[r2SCAN] Zn3Ta2O8 (C2/c): V/N = 12 Å3/atom; vs measured: volume 12.26 Å³/atom (diffraction)
[HSE06] calcium cadmium zinc oxide Ca14CdZnO16 (P4mm): calculated band-gap energy = 4.5 eV
[r²SCAN+rVV10] MgPo (F-43m): V/N = 36 Å3/atom
[HSE06] HgCd2Se2S (P3m1): calculated band-gap energy = 0.8 eV
[HSE06] Ag2ZnSiO4 (Pc): first-step weight loss due to O2 release = 4.3 %
[r2SCAN] Mn5Ge (P-1): density ρ = 6.68 g/cm^3, energy relative to competing phases = 60 meV/atom, cohesive energy per atom = 3.39 eV per atom, DOS at EF = 0.63 per eV per atom
[HSE06] Ag2CdGeTe4 (I-4): calculated band-gap energy = 0.8 eV
[r2SCAN] galenobismutite (PbBi2S4): bulk modulus K = 34 GPa; vs measured: bulk modulus 43.9 GPa (galenobismutite, single crystal, single-crystal X-ray diffraction)
[DD-r²SCANH with spin-orbit coupling] magnesium mercury cadmium sulfide MgHgCd2S4 (I-42m): calculated band-gap energy = 2.7 eV
[r2SCAN] manganese iron silicide Mn5Fe5Si6 (Amm2): total magnetic moment per atom = 1.5 μ_B/atom
[HSE06] dysprosium selenide Dy2Se3 (Fddd) (remark: 4f levels left out): calculated min. direct gap = 2.10 eV, calculated Eg (with SOC) = 1.90 eV
[r2SCAN] intermetallic FeCo4 (I4/m), single copper impurity atom: solution enthalpy ΔH_sol of copper = 0.38 eV, solution energy of Cu at the solubility limit = 0.38 eV, misfit volume of Cu = -0.2 Å3, heat of solution at saturation minus that from the element = 0.00 eV
[r²SCAN+rVV10] Bi2GeTe4 (R-3m): V/N = 32 Å3/atom; vs measured: volume 29.61 Å³/atom (diffraction)
[HSE06] NaGeSbTe3 (P3m1): calculated min. direct gap = 1.36 eV, calculated Eg (with SOC) = 0.79 eV
[r²SCAN+rVV10] Pb2CdTeO6 (P21/c): V/N = 14 Å3/atom
[r2SCAN] tetragonal GdSi2 (112): electron work function = 4.0 eV
[r²SCAN+rVV10] zircon-type LuVO4 (I41/amd): ΔEf = -3.3 eV per atom
[r²SCAN+rVV10] EuGe2-type SrGe2 (10-11): surface formation energy = 0.8 J/m^2
[r²SCAN+rVV10] Zn2SiSe4 (I-42m): ΔEf = -0.7 eV per atom
[PBEsol] intermetallic Li2MgPb (Fm-3m): elastic shear modulus = 21 GPa, elastic modulus (E) = 51 GPa
[r²SCAN+rVV10] MnAsSe3 (C2/m): total magnetic moment per atom = 0.0 μ_B/atom
[r2SCAN] Fe6SnSi (P4/mmm): highest magnetic moment on any atom = 2.77 μ_B, Js = 1.74 T, magnitude of the spin polarization at the Fermi level = 44 %, energy gain of the FM state over the most stable alternative spin configuration = 43 meV per magnetic atom
[r2SCAN] intermetallic MgTi4Co5 (110) (P4/mmm), slab: large: E_ads(Cl) from r2SCAN = -2.45 eV, *OH adsorption energy ΔE from r2SCAN = -2.14 eV, r²SCAN adsorption energy difference ΔE_Cl − ΔE_OH = -0.315 eV
[r2SCAN] Ca4N2HBr (R-3m): ΔEf = -1.3 eV per atom